compound, space group, system, method, remark, result, expt.
BiO4V, Pbcn, -, DFT-HSE06, -, calculated widest gap near the Fermi level 3.766 eV; calculated gap between filled and empty levels 3.766 eV, -
GePdPtSi(010) surface, P21/m, 7.2 Å slab, DFT-PBEsol, -, mean distance to the nearest neighbour 2.394 Å; distance between the film's outermost nuclei 5.583 Å; shortest distance between two atoms 2.338 Å, -
AsAu4P2Pb2Sb, Cm, -, DFT-PBE, -, volume 25.2 Å³ per atom, -
Na4Ag3AuTe2Se2, Fmm2, -, PET-MAD-S 1.6 (machine-learned potential), -, highest zone-centre vibration of the computed cell 166.4 cm⁻¹, -
low cristobalite (O2Si), -, "(001)-oriented surface, 12.4 Å slab", DFT (LDA), doubtful: it includes the strain energy of another functional's geometry, surface energy 2.15 J/m², O2Si (amorphous): mean surface energy = 0.26 J/m² (siloxane (Si-O-Si) surface)
MgSe2Zn, P3m1, -, DFT-PBE, -, calculated band gap 1.82 eV, -
Ga4N3P, P3m1, "neutral N vacancy (site 2 of 3), 32-atom cell, from the pure elements", DFT-PBE, -, formation energy 2.95 eV, -
ferroelectric LiNbO3(11-20) surface, -, 7.7 Å slab, PBE0@PBE, -, calculated smallest direct gap 5.484 eV, "bulk LiNbO3 (R3c): smallest direct gap = 3.9 eV (single crystal, 298 K, direct transition)"
AlAs4Ga4P(100) surface, I-4m2, 6.0 Å slab, PBE+D3, -, surface energy 0.89 J/m², -
Au2Nb3(001) surface, I4/mmm, 22.7 Å slab, DFT-PBE, -, density of states within about 0.2 eV of the Fermi level 0.765 states/eV per atom, -
AlGaSb2(11-20) surface, R3m, 6.5 Å slab, PET-OMAD-S+D3(BJ) (machine-learned potential), -, surface energy 0.82 J/m², -
CdSe2Zn(11-20) surface, R3m, 8.4 Å slab, revPBE+D3(BJ), -, calculated band gap 1.71 eV, "bulk CdSe2Zn (alloy, F-43m): band gap = 2.1 eV (experimental value quoted from Adachi's 2009 compilation)"